We ran DFT-HSE06 on Li2TaPO6 (P4/m) and found that its calculated band gap is 3.4 eV.
When Hf$_{2}$CN (P4/mmm, tetragonal) (-0.8% equibiaxial strain in (001)) is calculated with revTPSS, the density of states within about 0.2 eV of the Fermi level is 0.214 states/eV per atom, the mean Fermi velocity is 9.164 10⁵ m/s, the energy relative to the unstrained cell is 3.315 meV/atom and the mean in-plane stress, positive in tension is -5.541 GPa.
We ran PET-OMat-S (machine-learned potential) on Mg4CdCoO6 (P-3m1) and found that its lowest optical phonon at the zone centre (negative if imaginary) is 75.71 cm⁻¹.
We ran DFT-PBE on CaCdAsBr (Pmm2) (at 2 GPa) and found that its volume is 25 Å³/atom.
When SbAlPAs (Pmm2) is calculated with PET-OMat-S (machine-learned potential), the lowest optical phonon at the zone centre (negative if imaginary) is 90.70 cm⁻¹.
We ran SevenNet-0+D3(BJ) (machine-learned potential) on 1T-tin disulfide (-1.2% equibiaxial strain in (0001)) and found that its energy relative to the unstrained cell is 2.762 meV/atom and its mean in-plane stress, positive in tension is -1.666 GPa.
When W2TaSi6 (Fmmm) is calculated with SevenNet-0 (machine-learned potential), the bulk modulus is 208 GPa.
We ran DFT (LDA) on famatinite-type Cu$_{3}$AsSe$_{4}$ (-1% equibiaxial strain in (001)) and found that its volume is 20 Å³/atom.
When NaSbSeTe (P3m1, trigonal) is calculated with DFT-PBE (remark: doubtful: it relaxed to a cell whose proportions differ from the given one's by over 8%), the volume is 37 Å³/atom.
When CsCo$_{2}$Ta$_{3}$O$_{10}$ (P4/mmm, tetragonal) is calculated with PBE+U, the lattice constant a is 3.957 Å and the lattice constant c is 15.24 Å.
When Zn$_{2}$SiGeSb$_{4}$ (Pc, monoclinic) is calculated with MACE-MPA-0 (machine-learned potential), the bulk modulus is 49 GPa.
We ran DFT-PBEsol on titanium dioxide (C2/c, monoclinic) and found that its lattice constant a is 8.016 Å, its lattice constant b is 13.99 Å, its lattice constant c is 7.996 Å, its density is 2.706 g/cm³, its mean distance to the nearest neighbour is 1.805 Å and its β of the conventional cell is 119.0 °. When TiO2 (phase not stated) is measured, the density is 4.25 g/cm³ (theoretical density).
We ran DFT-PBEsol on Nb$_{2}$ZrTiO$_{8}$ (Pmm2, orthorhombic) and found that its density is 6.065 g/cm³, its mean distance to the nearest neighbour is 2.001 Å, its lattice constant a is 3.493 Å, its lattice constant b is 3.502 Å, its lattice constant c is 10.13 Å and its mean distance from the Nb site to its 4 nearest neighbours is 2.001 Å.
When CaMg$_{2}$Sb$_{2}$ (P-3m1, trigonal) (+2.4% equibiaxial strain in (10-10)) is calculated with DFT (LDA), the energy relative to the unstrained cell is 8.351 meV/atom and the mean in-plane stress, positive in tension is 1.996 GPa.
We ran DFT-PBE on TaNb$_{2}$N$_{3}$ (Immm, orthorhombic) and found that its volume is 11 Å³/atom.
When Ge$_{2}$BiSbTe$_{5}$ (Cm, monoclinic) is calculated with DFT-r2SCAN, the shortest distance from Ge to its first shell of neighbours is 2.736 Å and the longest distance from Ge to its first shell of neighbours is 3.441 Å.
We ran revPBE on NaMnAs (P4/nmm, tetragonal) and found that its largest spin moment on one atom is 3.570 μB. As measured, NaMnAs (P4/nmm) has an ordered moment of 4 μB (tetragonal Cu2Sb-type, powder, for Mn, neutron diffraction).
When Sc$_{2}$TaNbN$_{4}$ (P-6m2, hexagonal) is calculated with DFT-PBE, the volume is 11 Å³/atom.
We ran DFT-HSE06 on Li$_{2}$SnBr$_{4}$Cl$_{2}$ (I4/mmm, tetragonal) and found that its calculated band gap is 2.6 eV.
When Sn$_{3}$SeTe$_{2}$ (P-3m1, trigonal) (at p = 4 GPa) is calculated with DFT-PBEsol (remark: without LO-TO splitting), the highest zone-center phonon is 156 cm-1.
We ran DFT-PBE on InTaCl$_{8}$ (P2, monoclinic) (remark: doubtful: it includes the strain energy of another functional's geometry) and found that its formation energy is -1.2 eV/atom.
When WMo2ReS8 (P-6m2) is calculated with PBE+rVV10L, the density of states within about 0.4 eV of the Fermi level is 0.253 states/eV per atom.
When Sc$_{2}$Ge$_{2}$Te$_{5}$ (P-3m1, trigonal) (-1% equibiaxial strain in (0001)) is calculated with rev-vdW-DF2, the volume is 28 Å³/atom.
We ran MACE-MPA-0 (machine-learned potential) on Sr2RuNbO6 (P4/mmm) (+3% biaxial strain in the (001) plane, other dimensions held) and found that its energy relative to the unstrained cell is 25.48 meV/atom and its mean in-plane stress, positive in tension is 9.514 GPa.
We ran DFT-PBEsol on AuNi3Ag2Sn2 (Pmm2) (remark: doubtful: it relaxed to a cell whose proportions differ from the given one's by over 8%) and found that its volume is 15 Å³/atom.
We ran MACE-MPA-0 (machine-learned potential) on Zr$_{2}$MnCoSe$_{2}$ (R3m, rhombohedral) (remark: without LO-TO splitting) and found that its highest zone-center phonon is 250 cm-1.
When BaCaMn$_{2}$O$_{6}$ (P4/mmm, tetragonal) is calculated with DFT (LDA) (remark: not the ground state), the magnetic moment is 0.6 μB/atom.
When CsCl-type silver chloride is calculated with WC, the energy relative to the rocksalt structure is 117.6 meV/atom.
When cubic SrHfO3 (Pm-3m) (at 4.5 GPa) is calculated with DFT-PBEsol, the bulk modulus is 194 GPa.
We ran DFT-PBE on InAlNSb (R3m) (-1.5% uniaxial strain along [1-100]) and found that its mean transverse strain is 0.597 %.
We ran DFT-r2SCAN on Na$_{3}$H$_{6}$TaO$_{7}$ (R3, rhombohedral) and found that its calculated smallest direct gap is 5.256 eV.
When Sn$_{3}$CdO$_{4}$ (C2/m, monoclinic) is calculated with DFT (LDA), the electron effective mass is 0.51 m_e.